trigonal HfSSe in P3m1, 2D form, N = 3 layers by PBE => calculated band gap 0.6 eV
orthorhombic ordered In0.4Ga0.6P(1 0 0) slab in Imm2, slab thickness = 6.0 Å by PBE0@PBE => calculated band gap 1.9 eV; vs lab value: In0.4Ga0.6P (alloy, F-43m): optical gap = 1.85 eV (continuous film 3-3.5 nm thick on GaP(111), ion-implanted and annealed, light absorption edge extrapolation)
monoclinic Mo2SnTe8W in Pm, 2D form, N = 2 layers by LDA => calculated band gap 0.0 eV
monoclinic MoReSe4 in Cm, 2D form, N = 2 layers by r²SCAN+rVV10 => calculated band gap 0.0 eV
HYO2 in Pmn21 by HSE06@PBE => calculated band gap 6.4 eV
Cd2ZnSeTe2 in P3m1, (11-20) surface, 8.8 Å film by PBE => calculated band gap 1.4 eV
rhombohedral Al2NP(11-20) slab in R3m, slab thickness = 10.3 Å by HSE06 => calculated band gap 1.6 eV
AsGa(1 1 0) slab, slab thickness = 16.1 Å by WC => calculated band gap 0.9 eV; vs lab value: bulk AsGa (F-43m): band gap = 1.43 eV (bulk)
SbGaSe2Te in R3m, sheet, 3 layers by PBE+D3(BJ) => calculated band gap 0.0 eV
ZrGeO4 in I41/a, (001) surface, 5.3 Å film by HSE06@PBE => calculated band gap 5.5 eV
Zn2PBr in R3m, sheet, 1 layer by revPBE+D3(BJ) => calculated band gap 0.6 eV
rhombohedral AsGa7P3Sb3 in R3 by PBE => calculated band gap 0.4 eV
diamond (C), (1 1 1) surface, H-terminated 16.5 Å slab by PBE+D3(BJ) => calculated band gap 2.6 eV; vs lab value: bulk C (diamond, Fd-3m): band gap = 5.3 eV (300 K)
tetragonal Ga2NbSc(1 1 0) slab in P4/mmm, slab thickness = 6.1 Å by PBEsol => calculated band gap 0.0 eV
Al3Co, (111) film, about 11 Å thick by PBE => calculated band gap 0.0 eV
rhombohedral PbSeSnTe(11-20) slab in R3m, slab thickness = 6.6 Å by PBE => calculated band gap 0.4 eV
PtZn, (001)-oriented film, ≈7 Å thick, Pt → Hg substitution at the outermost Pt sites by PBE => calculated band gap 0.0 eV
hexagonal close-packed Lu(11-20) slab, slab thickness = 6.9 Å by PBEsol => calculated band gap 0.0 eV; vs lab value: bulk Lu (P63/mmc): band gap = 0 eV (a metal, no gap)
cubic BiSb in Pm-3m by PBEsol => calculated band gap 0.0 eV
monoclinic Hf2Se6Zr in C2/m, 2D form, 1L by HSE06@PBE => calculated band gap 1.2 eV
monoclinic BiPb(0 1 0) slab in P2_1/m, slab thickness = 4.5 Å by PBEsol => calculated band gap 0.0 eV
trigonal PtS2 in P-3m1, 2D form, N = 3 layers by LDA (VWN) => calculated band gap 0.5 eV; vs lab value: PtS2 (1T layered, P-3m1): band gap = 1.03 eV (few layers, film, 3.8 nm, 77 K, STS)
rhombohedral Bi2GeTe4 in R-3m, 2D form, N = 2 layers by HSEsol => calculated band gap 0.9 eV; vs lab value: bulk Bi2GeTe4 (R-3m): band gap = 0.18 eV
orthorhombic Si2Zr(1 1 0) slab in Fddd, slab thickness = 4.4 Å by r2SCAN => calculated band gap 0.0 eV; vs lab value: bulk Si2Zr (Cmcm): band gap = 0 eV (metallic, no gap)
Zn4Se3S in P-43m by HSE06 => calculated band gap 2.7 eV
trigonal Al2GaP3 in P3m1 by GW (G₀W₀@PBE) => calculated band gap 2.2 eV
YInN2 in I41/amd, (001) surface, 9.4 Å film by PBE => calculated band gap 0.0 eV
orthorhombic ordered Ge0.25Sn0.75O2 in Immm by PBE0@PBE => calculated band gap 3.0 eV
rhombohedral ordered LiCl0.75Br0.25(11-20) slab in R-3m, slab thickness = 3.7 Å by PBE => calculated band gap 4.9 eV
rhombohedral AlBi2O6Sc in R3 by HSEsol => calculated band gap 4.1 eV
trigonal ordered In0.5Al0.5As0.5Sb0.5(11-20) slab in P3m1, slab thickness = 13.0 Å by HSEsol => calculated band gap 1.4 eV
trigonal ordered AlAs0.5P0.5(11-20) slab in P3m1, slab thickness = 11.9 Å by PBE => calculated band gap 1.6 eV